Simulation summary

rev-vdW-DF2 gives Ge$_3$Br$_2$I$_4$ in P$\bar{3}$m1 a ΔE$_f$ of -0.70 eV/atom. rVV10 predicts that SiPS$_3$ in Pc has a ΔE$_f$ of -0.26 eV/atom. SevenNet-l3i5 (machine-learned potential) predicts that LiAuS$_2$ in P$\bar{1}$ (P-1 order with 64% unlike pairs) has a ΔE$_f$ of -0.41 eV/atom. LAK gives ScSi$_2$NbO$_8$ in I$\bar{4}$m2 a ΔE$_f$ of -3.21 eV/atom. PET-OMat-S (machine-learned potential) gives In$_2$AuSb$_3$ in Cm (P1 order) a ΔE$_f$ of -0.01 eV/atom. r2SCAN gives Ti$_3$NbSi$_8$ in Cm a ΔE$_f$ of -0.52 eV/atom. PET-OMAD-S (machine-learned potential) gives ordered Ba$_{0.75}$Ca$_{0.25}$ in Pm$\bar{3}$m a ΔE$_f$ of 0.01 eV/atom. r2SCAN predicts that In$_4$TeSe$_2$S in R3m (remark: doubtful: it includes the strain energy of another functional's geometry) has a ΔE$_f$ of -0.60 eV/atom. RPBE gives B32 LiGa a ΔE$_f$ of -0.30 eV/atom. As measured, LiGa (Fd-3m) has a formation enthalpy of -69 kJ/mol (by direct reaction calorimetry). PBE gives NaScF$_4$ in R$\bar{3}$m a ΔE$_f$ of -3.51 eV/atom. rev-vdW-DF2 predicts that HfPtSe$_4$ in P2$_1$/m has a ΔE$_f$ of -0.83 eV/atom. PBE predicts that ordered HgS$_{0.75}$Se$_{0.25}$ in Pm has a ΔE$_f$ of -0.42 eV/atom. PET-MAD-S 1.6 (machine-learned potential) predicts that Li2In2SeS3 in C2 has a ΔE$_f$ of -1.13 eV/atom. optB86b-vdW predicts that Sn2S3Se in P-3m1 (remark: doubtful: it includes the strain energy of another functional's geometry) has a ΔE$_f$ of -0.22 eV/atom. PBE predicts that Ca2HfZrO6 in P4/mmm has a ΔE$_f$ of -3.14 eV/atom. r2SCAN gives L12 Fe$_3$Ni (remark: doubtful) a ΔE$_f$ of 0.02 eV/atom.